TmN in Fm-3m / GW (G0W0@HSE06) (remark: 4f levels left out) / calculated band gap 1.39 eV
NaScS2 in #166 / r2SCAN / net magnetization 0.00 Bohr magnetons per atom
MgRhSb in #216 / r2SCAN / compression modulus 107 GPa
Sc2ZnN in #63 / r2SCAN / compression modulus 115 GPa
LaNi2P2 in I4/mmm / linear response in PBEsol / electron-phonon coupling constant 0.34
RbBSe3 in #14 / r2SCAN / net magnetization 0.00 Bohr magnetons per atom
θ-dinickel silicide / r2SCAN / compression modulus 228 GPa [observed: Ni2Si (Pbnm, Pnma): bulk modulus 147 GPa (third-order Birch-Murnaghan fit to 75 GPa, X-ray diffraction)]
Ba2MnTe3 in #62 / r2SCAN+rVV10 / formation energy per atom -1.62 eV atom⁻¹
NaZnP in P4/nmm / r2SCAN / formation energy per atom -0.53 eV atom⁻¹
ScCrTeO6 in #150 / HSE06 (remark: the magnetic order is undecided) / largest atomic magnetic moment 2.47 Bohr magnetons / magnetic polarization J 0.12 T / lowest energy among non-FM spin configurations, referenced to FM -3 meV per magnetic atom
NiH6C4O6 in P21/c / derived from the RPA on the spins' coupling (on r2SCAN+U's orbitals) / E_FM − E_AFM for the lowest antiparallel configuration (RPA) 7.9 meV per magnetic atom
Sc4Te5Se in C2/m / HSE06 / calculated band gap 0.54 eV
(01-12)-oriented W7Mo surface in #166 / r2SCAN / specific surface energy 3.46 J/m²
SrY2Te4 in #10 / r2SCAN / calculated band gap 1.07 eV
Pt2Si in I4/mmm / r2SCAN / modulus of rigidity (G) 75 GPa / Young's modulus 203 GPa
Ni7GaAs2 in #139 / PBEsol / formation energy per atom -0.28 eV atom⁻¹
Mn2Co3Al in #65 / r2SCAN / ρ_calc 7.62 g/cm³ / energy relative to competing phases 36 meV/atom / crystal binding energy relative to isolated atoms 4.31 eV atom⁻¹ / total DOS at the Fermi energy 0.37 per eV per atom
Tm5AsS4 in #71 / r2SCAN (remark: 4f moments left out) / net magnetization 0.00 Bohr magnetons per atom
Cu2Sc2O5 in #33 / HSE06 / volume 11.2 Å3/atom [observed: volume 11.26 Å³/atom (diffraction)]
alpha-iodic acid / r2SCAN / net magnetization 0.00 Bohr magnetons per atom
TcNi7 in Fm-3m / OFR2 / calculated band gap 0.00 eV
Y3GaO6 in #36 / HSE06 / calculated minimum direct energy gap 5.57 eV / calculated band-gap energy (incl. SOC) 5.45 eV [observed: band gap 5.49 eV (powder, UV-visible absorption)]
Ag2SnSe2S in Cmc21 / r2SCAN / net magnetization 0.00 Bohr magnetons per atom
Ba8V7O22 in #12 / r2SCAN+U / compression modulus 96 GPa